rhombohedral intermetallic Ba6IrAu (space group R3) / r2SCAN / formation enthalpy: -0.36 eV/atom
rhombohedral K3TaSeS3 (space group R3m) / DD-r²SCANH with spin-orbit coupling / computed E_gap: 4.37 eV
monoclinic MoNF (space group Pc) / r2SCAN / atomic volume: 12.4 Å3/atom
MgGeN2 (space group I-42d) / r²SCAN+rVV10 / shear modulus of elasticity: 86 GPa / elastic modulus (E): 220 GPa
monoclinic Sn(TeO3)2 (space group P21/c) / r²SCAN+rVV10 / formation enthalpy: -1.39 eV/atom
trigonal CaScAsF2 (space group P3m1) / HSE06 / computed E_gap: 2.19 eV
Cu3As (space group I-43d), (110) surface / r2SCAN / E_surf: 0.82 J m-2
cubic Na4Li12In4GeTe12 (space group I23) / HSE06 / atomic volume: 25.9 Å3/atom
orthorhombic intermetallic Nb3VNi2 (space group Fmm2) / r2SCAN / shear modulus of elasticity: 69 GPa / elastic modulus (E): 184 GPa
hexagonal intermetallic RbAg3Au2 (space group P6/mmm) / r2SCAN / crystallographic density Dx: 9.91 g/cc / cohesive energy (E_coh): 2.80 eV/atom / DOS(EF): 0.208 per eV per atom
Ti4As3 (space group I-43d) / PBEsol / shear modulus of elasticity: 82 GPa / elastic modulus (E): 207 GPa
orthorhombic TlYSiO4 (space group Pnma) / r2SCAN / crystallographic density Dx: 6.24 g/cc / energy above the lowest-energy combination of other phases: 69 meV/atom / cohesive energy (E_coh): 6.03 eV/atom
trigonal Ga4V2O9 (gallium vanadium oxide) (space group P-3c1) / r²SCAN+U / r2SCAN+U BTE phonon MFP at 50% thermal conductivity accumulation at 300 K: 22.0 nm / four-phonon contribution to the total scattering rate of heat-carrying phonons at 300 K (BTE, r2SCAN+U): 5.1 %
triclinic CuTiO3 (copper titanate) (space group P-1) / r²SCAN+U (remark: without LO-TO splitting) / highest optical phonon frequency at Γ: 735 cm⁻¹
LiAgAl2Te4 (space group I-4) / a fit to the RPA's screening (on r²SCAN's bands) / inverse screening length μ: 1.14 Å⁻¹
Mo4O9F3 (space group R3) / r2SCAN (remark: the magnetic order is undecided) / maximum magnetic moment on an individual atom: 0.10 Bohr magnetons / net magnetization: 0.04 T / Fermi-level spin polarization magnitude: 21 % / min(E_non-FM) − EFM: 1 meV per magnetic atom
Hf2Rh5PtB (space group P4/mmm) / r²SCAN, quasi-harmonic to first order / mean linear thermal expansion coefficient at 300 K from r2SCAN: 7.7 ppm/K / r2SCAN average linear TEC in the range 300–1000 K: 8.2 ppm/K / mode-averaged Grüneisen parameter at 300 K calculated with the r²SCAN functional: 2.09 / r2SCAN thermal pressure coefficient at 300 K: 5.54 MPa/K
C40 TiSi2 (space group P6222) / r²SCAN, at 300 K with vibrations / vibrationally corrected r²SCAN volume at 300 K: 14.14 Å3/atom; vs expt.: TiSi2 (Fddd): volume = 14.14 Å³/atom (diffraction)
Zn2W3O8 (space group P63mc) / r2SCAN / crystallographic density Dx: 9.34 g/cc / energy above the lowest-energy combination of other phases: -8 meV/atom / cohesive energy (E_coh): 5.80 eV/atom
tetragonal ordered Sn0.125Ge0.5Si0.375 (space group I-42m) / r2SCAN / computed min. direct gap: 0.78 eV
monoclinic VMoTe2Cl6O3F7 (space group Pm) / HSE06 / computed E_gap: 4.01 eV
monoclinic ordered K3Ta1.5Nb1.5O12B2 (space group Pm) / r2SCAN / bulk modulus B0: 147 GPa
rhombohedral ordered ScZr0.8Ti0.2CoNiAs2 (space group R3m) / r²SCAN with the gap of HSE06, with independent particles / extinction coefficient k of the film at 365 nm: 2.45 / thin-film refractive index (n) at λ = 365 nm: 4.04
CrPd (space group Cmcm) / r2SCAN / maximum magnetic moment on an individual atom: 3.43 Bohr magnetons / net magnetization: 0.00 T / Fermi-level spin polarization magnitude: 0.00 % / min(E_non-FM) − EFM: -504 meV per magnetic atom